Computed values

DFT (PBEsol) predicts that MoPt [Pmma] (+1% uniaxial strain along [100]) has a volume per atom of 15.0 Å3/atom. DFT (PBEsol) predicts that Cs2ZnS2 [Ibam] has a volume per atom of 31.1 Å3/atom. DFT (LDA) gives V4NiGaC2 [P-6m2] an average DOS within approximately ±0.2 eV of the Fermi level of 0.638 states/eV per atom. hybrid DFT (HSE06) predicts that F$_3$NaTa [Imma] (remark: doubtful: the cells may be in different spin or electronic states, so their differences needn't come from the stated change) has a theoretical electronic band gap of 0.00 eV. PET-OMat-S+D3(BJ) (machine-learned potential) gives CO2 [Pa-3] a volume per atom of 15.3 Å3/atom. Experiment gives it a volume of 14.82 Å³/atom (150 K, diffraction). rev-vdW-DF2 predicts that CuGaSe$_2$ [Ibam] has a formation enthalpy of -0.32 eV atom⁻¹. In experiments on CuGaSe2 (I-42d), the formation enthalpy is -316.6 kJ/mol. MACE-MPA-0 (machine-learned potential) predicts that BaFeNiP$_2$ [F222] has a volume per atom of 18.3 Å3/atom. PET-OMat-S (machine-learned potential) predicts that BaPbSr [P4/nmm] has a formation enthalpy of -0.53 eV atom⁻¹.